DFT results

MnTiF6 in Fm-3m by PBEsol (remark: doubtful) => hole mass (harmonic mean over directions) 1.393 m_e
BaAuCdGe2 in I-4m2 by HSE06 => theoretical band gap 0.00 eV
ZnSiO3 in Amm2 by SOGGA => theoretical smallest direct gap 2.821 eV
YCuO3 in R-3c, +0.8% biaxial strain in the (0001) plane by SevenNet-l3i5 (machine-learned potential) => energy relative to the unstrained cell 1.321 meV/atom, mean in-plane stress, positive in tension 2.404 GPa
Co2NiGa in P4/mmm by r2SCAN => volume 11.4 Å³ per atom
beta-O in R-3m, at 1.5 GPa by r²SCAN+D3(BJ)+SOC => largest spin moment on one atom 0.832 μB, largest orbital moment on one atom, in size 0.000 μB
HfTaSeTe3 in Pm by optB86b-vdW => density of states within about 0.2 eV of the Fermi level 0.483 states/eV per atom
MgSiO3 post-perovskite in Cmcm, under uniaxial strain of +1.2% in the [100] direction by r2SCAN (remark: doubtful) => hole mass (harmonic mean over directions) 1.181 m_e
Sn2Mn3S3Se2 in R3m by PBEsol => magnetic moment 1.31 μB per atom
C12H6N2O2S2 in P2_1/c by GW (G₀W₀@r²SCAN) => theoretical band gap 2.54 eV
LaY5IrSe2 in Amm2 by r2SCAN => volume 25.7 Å³ per atom
La4Ni6Au2SiGe7 in I-42m by r²SCAN+rVV10 => density of states within about 0.4 eV of the Fermi level 0.522 states/eV per atom
Ac2HfN2S2 in I4/mmm, under uniaxial strain of -1.5% in the [001] direction by HSE06 => theoretical smallest direct gap 2.081 eV, hole mass (harmonic mean over directions) 0.375 m_e, energy relative to the unstrained cell 2.426 meV/atom, uniaxial stress, positive in tension -2.590 GPa
CaLaPd2Pb2 in P-3m1 by PBEsol => bulk modulus 70 GPa
SrMg2P2 in I4/mmm, in the BaMg2P2 lattice by PBEsol => electron effective mass 0.29 electron masses
NaAc2RuSe6 in Fm-3m by PET-OMat-S (machine-learned potential) (remark: not the ground state) => volume 26.0 Å³ per atom
lonsdaleite Si, -3.6% equibiaxial strain in (11-20), other strain components zero by SCC-DFTB (tight binding) => energy relative to the unstrained cell 42.61 meV/atom, mean in-plane stress, positive in tension -9.966 GPa
Nb2Hf2S7Te in Pm by r2SCAN (remark: doubtful: it includes the strain energy of another functional's geometry) => formation energy -1.24 eV per atom
KScS2 in P6_3/mmc by SevenNet-l3i5 (machine-learned potential) (remark: without LO-TO splitting) => highest zone-center phonon 361 cm⁻¹
InBAl2N4 in P3m1 by PBEsol => density 4.652 g/cm³, mean distance to the nearest neighbour 1.797 Å, lattice constant a 3.085 Å, lattice constant c 10.20 Å, mean distance from the B site to its 4 nearest neighbours 1.764 Å
alpha-Bi2O3 in P21/c, +1.5% biaxial strain in the (001) plane by PBEsol => volume 16.6 Å³ per atom; vs observed: unstrained Bi2O3 (P21/c): volume 16.47 Å³/atom (diffraction)
PdHCl6 in C2/m by rMS-RPBEl => density of states within about 0.2 eV of the Fermi level 1.311 states/eV per atom
In3Al3P5Sb in P3m1 by MS-B86bl => formation energy -0.33 eV per atom
ordered Sn0.125Ge0.125Si0.75 in I-4, -1.2% (100) biaxial strain by r²SCAN-L => hole mass (harmonic mean over directions) 0.208 m_e
E-phase TiNiSi, shear strain of +1.2% between the [010] and [001] directions by AM05 => theoretical band gap 0.00 eV
ordered Hg0.25Zn0.75Se in P-4m2 by r2SCAN => electron effective mass 0.09 electron masses
CaMgW4O10 in Amm2 by PBEsol => formation energy -1.97 eV per atom
NbS in I4_1md by MS-PBEl => formation energy -0.86 eV per atom
Ag6Cu in R-3 by EAM (force field) => volume 16.5 Å³ per atom
Au5Cu3 in I4mm, at p = 2 GPa by EAM (force field) => volume 14.5 Å³ per atom
CaRuPb2O6 in R-3, under uniaxial strain of +3% in the [1-100] direction by PBEsol => volume 13.7 Å³ per atom
RbYBiH in R3m by MS2 (remark: doubtful) => electron effective mass 1.64 electron masses